Calculated properties

| compound | space group | system | experimental value | functional | remark | energy of formation [eV per atom] |
|---|---|---|---|---|---|---|
| K₂Bi₄S₇ | #15 | - | - | MS2 | doubtful: it includes the strain energy of another functional's geometry | -0.61 |
| Co₃Ni₂Si₁₀ | #12 | - | - | DFT (PBE) | - | -0.45 |
| ZrTiN | #31 | - | - | MACE-MPA-0 (machine-learned potential) | - | -1.24 |
| Sr₂TiIrO₆ | #123 | - | - | TPSS | - | -2.43 |
| ordered AlSe₀.₇₅S₀.₂₅ | #156 | - | - | DFT-LDA | doubtful: it includes the strain energy of another functional's geometry | -0.74 |
| In₂AlP₃ | #164 | ordered, space group P3m1, 33% unlike pairs | - | LAK | doubtful: it includes the strain energy of another functional's geometry | -0.10 |
| LiAlS2 | P3m1 | - | - | PET-MAD-S 1.6 (machine-learned potential) | - | -1.34 |
| ordered PdNiGe₀.₅Si₁.₅ | #6 | - | - | PW91 | - | -0.42 |
| Rb₂SnBrClI₄ | #107 | - | - | DFT (PBE) | - | -1.13 |
| Ge2NCl | Pmn21 | - | - | DFT (PBE) | doubtful: it includes the strain energy of another functional's geometry | -0.13 |
| PbSiCSn | R3m | - | - | DFT-LDA | doubtful: it includes the strain energy of another functional's geometry | 0.19 |
| yttrium orthotantalate (YTaO₄) | #65 | - | YTaO4 (M' monoclinic, P2/c): formation enthalpy -2067 kJ/mol (powder, 298 K, oxide melt solution calorimetry with literature oxide enthalpies) | SevenNet-0 (machine-learned potential) | - | -3.18 |
| ordered In₀.₄Ga₀.₆P₀.₂As₀.₈ | #160 | - | - | SevenNet-l3i5+D3(BJ) (machine-learned potential) | - | -0.25 |
| NaTl-type LiCd | #227 | - | - | DFT-LDA | - | -0.29 |
| TiCu | P-6m2 | - | TiCu (P4/nmm): formation enthalpy -22.2 kJ/mol (powder, calorimetry) | DFT-LDA | - | 0.08 |
| ScZrH4 | R-3m | - | - | r2SCAN meta-GGA | doubtful: it includes the strain energy of another functional's geometry | -0.71 |